DFT results

Calculations on Sb₂Se₂Te (R3̄m) (+1% biaxial strain parallel to (0001)) with r2SCAN+rVV10 (remark: without LO-TO splitting) yield a top optical phonon of 191 cm-1.
With PET-OMAD-S (machine-learned potential), we obtain for HfSiC₂ (P6₃mc) (remark: without LO-TO splitting) a top optical phonon of 827 cm-1.
In the lab, AlSb (F-43m) shows a highest zone-centre phonon of 319 cm⁻¹ (infrared reststrahlen reflectivity). Calculations on zincblende aluminium antimonide with PW91 (remark: without LO-TO splitting) yield a top optical phonon of 305 cm-1.
Experimentally, Si0.75Ge0.25 (diamond-type random alloy, Fd-3m) has a highest zone-centre phonon of 502 cm⁻¹ (film, 300 K, Raman scattering). With GGA-PBEsol, we obtain for GeSi3 (R3m) (remark: without LO-TO splitting) a top optical phonon of 491 cm-1.
Calculations on PdCoSi₄ (P4/mmm) (+1.5% biaxial strain parallel to (001)) with GGA-PBEsol (remark: without LO-TO splitting) yield a top optical phonon of 399 cm-1.
Calculations on AuAg₂AsS₄ (P4̄2m) with PET-OMat-S (machine-learned potential) (remark: without LO-TO splitting) yield a top optical phonon of 312 cm-1.
With GGA-PBEsol, we obtain for lithium indate (P4/mmm) (remark: without LO-TO splitting) a top optical phonon of 659 cm-1.
Calculations on Cd₃ZnSe₂Te₂ (P3m1) (uniaxially strained by -1.5% along [0001]) with SevenNet-0 (machine-learned potential) (remark: without LO-TO splitting) yield a top optical phonon of 195 cm-1.